How well do first-principles methods describe Ni5(SeO3)4Br2 (P-1)?

### Volume
| source | value | notes |
|---|---|---|
| experiment | 14.56 Å³/atom | 293 K, diffraction |
| r2SCAN+U | 14.71 Å³/atom | calculated |